Calculated properties

- GaAlPSb in P3m1: HSE06@PBE computed direct band gap 0.758 eV
- W₂SeTe₃ in P3̄m1: HSE computed direct band gap 0.955 eV
- wurtzite cadmium sulfide, -1.2% equibiaxial strain in (112̄0): LDA computed direct band gap 1.017 eV; vs experiment: unstrained CdS (P63mc): band gap 2.42 eV
- CaMg₂Bi₂ in P3̄m1, +1% axial strain along [11̄00] at fixed cross-section: GW (G0W0@PBEsol) computed direct band gap 0.952 eV
- Ge₂Si in Imm2, external pressure of 8 GPa: r²SCAN computed direct band gap 1.218 eV
- WMoSe₂Te₂ in P3m1, -2.4% axial strain in the [11̄00] direction: HSE computed direct band gap 1.780 eV
- tetradymite-type Bi₂SeTe₂ in R3̄m: TPSS computed direct band gap 0.154 eV; vs experiment: band gap 0.3 eV (kawazulite, rhombohedral tetradymite-type, single crystal, 295 K, infrared reflectance with Kramers-Kronig analysis)
- InAlO₃ in Cm: RPBE computed direct band gap 1.968 eV
- Rb₃CuO₂ in R3̄c, +2.25% shear deformation between [0001] and [112̄0]: HSEsol computed direct band gap 2.905 eV
- KNaZn2F6 in Fm-3m, -3% uniaxial strain along [001]: GGA-PBE computed direct band gap 3.343 eV
- Pb₂TiHfO₆ in P4/mmm: SCAN computed direct band gap 2.034 eV
- Sn3GeO8 in C2/m, +3% biaxial strain in the (001) plane, other dimensions held: GGA-PBE computed direct band gap 0.236 eV